Computed values

* Pb₂ZrNbO₆ (lead zirconium niobium oxide) (P4/mmm, No. 123), uniaxial strain ε = +2% along [001]: PW91 calculated E_gap 0.00 eV
* Nb-Mn compound NbMn (R3̄m, No. 166), shear strain of +4.5% between the [11̄00] and [0001] directions: r2SCAN density of electronic states g(E) within roughly 0.2 eV on either side of the Fermi level 0.854 states/eV per atom, mean Fermi speed 5.020 10⁵ m/s, strain energy 2.431 meV per atom, shear stress component 1.045 GPa
* YNbO4 (P-4m2): MACE-MPA-0 (machine-learned potential) volume per atom 11.8 Å^3/atom; vs expt.: YNbO4 (C2/c): volume 12.22 Å³/atom (diffraction)
* YCd₄PO₄ (P4/mmm, No. 123), +2.4% biaxial strain parallel to (001): LDA volume per atom 16.3 Å^3/atom
* GaVC2 (P63mc): PBE elastic Debye temperature θD 498.7 K
* BeZnSeTe (P3m1, No. 156), +3% biaxial strain parallel to (0001): GLLB-SC conduction-band effective mass 0.28 mₑ
* Ta4Al3Ru (Im-3m): PET-OMat-S (machine-learned potential) lowest optical-branch frequency at the BZ center (negative for an imaginary mode) -123.2 cm-1
* GeSiO₄ (Cmmm, No. 65), shear strain of +1.5% between the [001] and [010] directions: PET-OMAD-S (machine-learned potential) strain energy 0.958 meV per atom, shear stress component 2.379 GPa
* SrLaInO₄ (strontium lanthanum indium oxide) (I4mm, No. 107): r2SCAN+rVV10 reciprocal of the direction-averaged inverse hole effective mass 0.722 mₑ
* WN (P63mc): PBE density of electronic states g(E) within roughly 0.2 eV on either side of the Fermi level 0.669 states/eV per atom, mean Fermi speed 3.978 10⁵ m/s
* MoAlB MAB phase, under an applied pressure of 15 GPa: SevenNet-l3i5 (machine-learned potential) volume per atom 11.0 Å^3/atom; vs expt.: MoAlB (Cmcm) at ambient pressure: volume 11.61 Å³/atom (diffraction)
* rock-salt hafnium nitride (Fm3̄m, No. 225): MS2 density of electronic states g(E) within roughly 0.2 eV on either side of the Fermi level 0.295 states/eV per atom, mean Fermi speed 11.16 10⁵ m/s
* AlBAs₂ (R3m, No. 160): LDA calculated lowest direct bandgap 0.580 eV
* Sr₂SnTiO₆ (strontium tin titanium oxide) (P4/mmm, No. 123): PBE volume per atom 13.1 Å^3/atom
* W₃MoS₇Te, ultrathin sheet: PBE (remark: doubtful) electron affinity 3.63 eV
* TiTaC (titanium tantalum carbide) (R3m, No. 160): PBEsol enthalpy of formation -0.63 eV per atom
* BaSrZr₂O₆ (barium strontium zirconium oxide) (Amm2, No. 38): PBEsol conduction-band effective mass 0.53 mₑ
* YScAl₂N₄ (yttrium scandium aluminum nitride) (P2/m, No. 10), -1.5% biaxial strain parallel to (001): HSEsol calculated lowest direct bandgap 1.553 eV
* Ti₂VS₂Se₄ (P3m1, No. 156), uniaxial strain ε = -0.75% along [11̄00]: PBE+D3(BJ) average transverse strain 0.168 %
* Li3Cr2Zn3 (P4mm), +1.5% biaxial strain in the (001) plane: PBE density of electronic states g(E) within roughly 0.2 eV on either side of the Fermi level 0.501 states/eV per atom, spin polarization P close to the Fermi level -12.54 %, largest local magnetic moment (spin contribution) 3.675 μ_B, strain energy 0.659 meV per atom, ⟨σ∥⟩ (tension positive) 0.410 GPa
* Nb₂O₅ (niobium(V) oxide) (P2/m, No. 10): r2SCAN volume per atom 13.8 Å^3/atom; vs expt.: Nb2O5 (C2/c): volume 11.91 Å³/atom (diffraction)
* O3-type sodium ferrite: PBEsol (remark: not the ground state) volume per atom 10.6 Å^3/atom; vs expt.: NaFeO2 (Pna21): volume 13.60 Å³/atom (diffraction)
* In₂S₂Se (P3̄m1, No. 164): PBE+D3(BJ) density of electronic states g(E) within roughly 0.2 eV on either side of the Fermi level 0.354 states/eV per atom
* Bi₂RuFeO₆ (bismuth ruthenium iron oxide) (R3, No. 146): PBE enthalpy of formation -1.07 eV per atom